Computed values

HfTi2Nb4Mo (space group R-3m) / r²SCAN / net spin moment: 0.00 Bohr magnetons per atom
barium tin fluoride BaSnF6 (space group R-3) / r²SCAN / calculated bandgap: 6.38 eV
magnesium nickel oxide MgNiO2 (space group R-3m) / r²SCAN / volume per atom: 9.2 Å3/atom
C2F4 (space group P21/c) / rev-vdW-DF2 / volume per atom: 12.9 Å3/atom
zinc platinum oxide ZnPt3O7 (space group Pmn21) / r²SCAN+U / E_form: -0.90 eV/atom
K4Ba2Y2Se6IBr (space group Pm), gap: G0W0, wavelength: 193, period: 100, width: 30, height: 150 / Meep, on r²SCAN with the gap of G0W0@r²SCAN / wire-grid extinction ratio (ER) at λ = 193 nm: 33.2 dB / WGP transmission T (λ = 193 nm): 28 %
W3Ni3B2 (space group P-62m) / r²SCAN, with independent particles / k (film, λ = 365 nm): 3.11 / n_film(365 nm): 2.89
Be7C2N2 (space group P-4m2) / r²SCAN / E_form: -0.62 eV/atom
intermetallic YTcRu (space group Cmcm) / isotropic Eliashberg theory in r²SCAN / Tc (isotropic Migdal–Eliashberg): 3.3 K
copper tantalum oxide CuTa2O6 (space group Immm) / r²SCAN+U / calculated direct gap Eg^dir: 2.10 eV
intermetallic TaPt3 (space group Pmmn) / r²SCAN / density: 20.40 g/cm3 / formation energy with respect to competing phases: -73 meV atom⁻¹ / cohesive energy of the solid: 7.01 eV/atom / total DOS at the Fermi energy: 0.50 per eV per atom
Ge2Te3 (space group P-31m) / r²SCAN+rVV10 / density: 5.22 g/cm3 / formation energy with respect to competing phases: 33 meV atom⁻¹ / cohesive energy of the solid: 3.15 eV/atom
zinc-blende InP (space group F-43m) / r²SCANh / volume per atom: 25.6 Å3/atom [experimental value: volume 25.03 Å³/atom (diffraction)]
intermetallic ScZr3 (space group Pm-3m) / r²SCAN / compression modulus: 80 GPa
Tl2CuAuGe2Te6 (space group C2/c) / r²SCAN / density: 6.65 g/cm3 / formation energy with respect to competing phases: 34 meV atom⁻¹ / cohesive energy of the solid: 2.89 eV/atom
WMo(BO3)2 (space group R-3) / r²SCAN+U / net spin moment: 0.00 Bohr magnetons per atom